orthorhombic iron disulphide, +2% biaxial strain in the (001) plane, other dimensions held / DFT (PBEsol) / computed bandgap energy 0.79 eV
VSiC2 [P6_3mc, no. 186] / PET-OMat-S (machine-learned potential) (remark: without LO-TO splitting) / highest optical phonon frequency at Γ 753 cm⁻¹
rhombohedral elemental bismuth [R-3m, no. 166], -1.5% biaxial strain in the (0001) plane / DFT (PBEsol) / atomic volume 34.0 Å^3/atom [experimental value: unstrained Bi (R-3m): volume 35.39 Å³/atom (diffraction)]
PtHfP2Cl2 [P2/m, no. 10] / MACE-MPA-0 (machine-learned potential) / E_form -0.55 eV atom⁻¹
MoPt2SnS8 [Cm, no. 8] / r2SCAN+rVV10 (remark: doubtful: it includes the strain energy of another functional's geometry) / E_form -0.50 eV atom⁻¹
RuVSi [F-43m, no. 216] / SCAN / computed bandgap energy 0.00 eV
Be2Li2CS [P4mm, no. 99] / DFT (PBE) (remark: without LO-TO splitting) / highest optical phonon frequency at Γ 701 cm⁻¹
In3PAsSb [P3m1, no. 156] / DFT (PBEsol) / atomic volume 29.3 Å^3/atom